First-principles data

Compound & Symmetry & Case & Method & Remark & Result & measured \\
\hline
Cu2CdSiS3Se & Cm & - & HSE & - & calculated min. direct gap 2.091 eV; direction-averaged hole mass m$_h$ (harmonic mean) 0.487 m_0 & - \\
trigonal ordered In$_{0.75}$Ga$_{0.25}$P & No. 156 & - & HISS+SOC & - & calculated min. direct gap 1.667 eV & In0.75Ga0.25P (P63mc): band gap = 1.6 eV (nanostructure, 10 K, photoluminescence assigned to band-to-band emission) \\
rhombohedral CuAl$_4$GaO$_8$ & No. 160 & - & HSEsol & - & calculated min. direct gap 2.437 eV & - \\
tetragonal ordered Sn$_{0.125}$Ge$_{0.75}$Si$_{0.125}$ & No. 82 & - & HSE & - & calculated min. direct gap 0.735 eV & - \\
β-cristobalite SiO2 & I-42d & +4.5% biaxial strain in the (110) plane, other dimensions held & GW (G0W0 from PBE) & - & calculated min. direct gap 8.485 eV & unstrained SiO2 (P42/mnm): optical gap = 8.75 eV (single crystal, 290 K, optical absorption threshold) \\
Zn5S2Se2Te & R3m & +3% biaxial strain in the (10-10) plane, other dimensions held & HSE & - & calculated min. direct gap 0.898 eV; strain energy per atom 17.75 meV/atom; mean in-plane stress σ$_∥$ (positive = tensile) 3.870 GPa & - \\
monoclinic ordered Cd$_{0.75}$Hg$_{0.25}$Se$_{0.5}$S$_{0.25}$Te$_{0.25}$ & No. 8 & - & HSE12 & - & calculated min. direct gap 1.158 eV & - \\
Cs3K2AuSb2 & R-3m & -1.2% biaxial strain in the (0001) plane & HSE & - & calculated min. direct gap 2.060 eV & - \\
NS & P21/c & at 3 GPa & r2SCAN+D3(BJ) & doubtful: a label or description may not fit the structure that was computed & calculated min. direct gap 2.336 eV & - \\
trigonal ordered Cd$_{0.2}$Zn$_{0.8}$Te & No. 156 & -2% (0001) biaxial strain & r2SCAN+rVV10 & - & calculated min. direct gap 1.347 eV & - \\
monoclinic CuAlTe$_2$ & No. 6 & at 1.5 GPa & r2SCAN+D3(BJ) & - & calculated min. direct gap 1.051 eV & CuAlTe2 (I-42d) at ambient pressure: band gap = 2.18 eV (single crystal, 80 K, absorption edge from transmission and reflection) \\
AlB2PAs2 & Imm2 & - & HSE & - & calculated min. direct gap 2.084 eV & - \\
orthorhombic Ga$_2$S$_3$ & No. 44 & (001) biaxial strain, ε$_∥$ = +1%, ε$_⊥$ = 0 & GW (G0W0 from r2SCAN) & - & calculated min. direct gap 3.155 eV & unstrained Ga2S3 (Cc): band gap = 2.8 eV \\
Sb2SSeTe & P21/m & +3% biaxial strain in the (010) plane, other dimensions held & evGW@r2SCAN & - & calculated min. direct gap 0.906 eV & - \\
rhombohedral SnSb$_2$Te$_4$ & No. 166 & -1.2% (0001) biaxial strain & r2SCAN+rVV10 & - & calculated min. direct gap 0.447 eV & - \\
rhombohedral ordered Sc$_{0.5}$Ga$_{0.5}$N & No. 166 & at 5 GPa & M05-2X & - & calculated min. direct gap 7.386 eV & - \\
HfTi2GeO8 & Cmmm & - & HSE & - & calculated min. direct gap 3.478 eV & - \\
trigonal HfTi$_2$SnC$_4$ & No. 156 & - & r2SCAN50 & - & calculated min. direct gap 3.917 eV & - \\
rhombohedral Ca$_2$BiBr & No. 166 & uniaxial strain ∥ [0001]: +1% & MN15 & - & calculated min. direct gap 1.772 eV & - \\
Ga4Al3PAs6 & R3m & +3% uniaxial strain along [0001], other dimensions held & HSE & - & calculated min. direct gap 1.530 eV; strain energy per atom 9.467 meV/atom; uniaxial stress σ (positive in tension) 4.380 GPa & - \\
tetragonal Ti$_4$Pt$_4$In$_2$BiSb & No. 82 & uniaxial strain ∥ [110]: +3% & mBEEF & - & calculated min. direct gap 0.809 eV & - \\
trigonal AlBP$_2$ & No. 156 & - & HSE12 & - & calculated min. direct gap 2.418 eV & - \\
zinc-blende BeSe & No. 216 & +1.2% (111) biaxial strain & evGW0@r2SCAN & - & calculated min. direct gap 5.865 eV & unstrained BeSe (zincblende, F-43m): smallest direct gap = 5.5 eV (direct gap at zone centre) \\
Zr4SSe7 & P3m1 & - & BEEF-vdW & - & calculated min. direct gap 0.928 eV & - \\